Co2RhLiC (No. 123); DFT-PBEsol; volume: 10.8 A^3/atom
LiGeN (No. 62); DFT-PBEsol; volume: 24.8 A^3/atom
InAlSi2O6 (No. 149); MACE-MPA-0+D3(BJ) (machine-learned potential); volume: 13.5 A^3/atom
Sn4TiC5 (No. 156); DFT-r2SCAN; volume: 15.5 A^3/atom
C5H5BrNO4Re (No. 2), pressure: 3 GPa; vdW-DF3-opt1; volume: 10.5 A^3/atom; vs expt.: C5H5BrNO4Re (P-1) at ambient pressure: volume = 12.58 Å³/atom (293 K, diffraction)
SmAlH6 (R-3m); DFT-PBEsol; volume: 8.5 A^3/atom
Ga6PAs5 (C2), +3% uniaxial strain along [100]; GFN1-xTB (tight binding); volume: 24.0 A^3/atom
V3Ag (Pm-3m); DFT-r2SCAN; volume: 14.3 A^3/atom
Ni3PdSc4 (No. 166), under biaxial strain of -1% in the (0001) plane; DFT-PBEsol; volume: 15.7 A^3/atom
C6H3I2NSe3 (P-1), -1.5% uniaxial strain along [010]; HSE06+D3; volume: 19.3 A^3/atom
In2CuAgSe4 (No. 121); DFT-PBEsol; volume: 25.6 A^3/atom
CoHf4P (No. 124); DFT-r2SCAN; volume: 17.7 A^3/atom
MnV2B4 (Immm); DFT (LDA); volume: 8.0 A^3/atom
MgCdSe2 (C2/m); PET-OMat-S (machine-learned potential); volume: 22.4 A^3/atom
Bi2LaLi2Ag (No. 164); DFT-PBEsol; volume: 23.4 A^3/atom
Ru4Ti3 (No. 139); BEEF-vdW; volume: 14.9 A^3/atom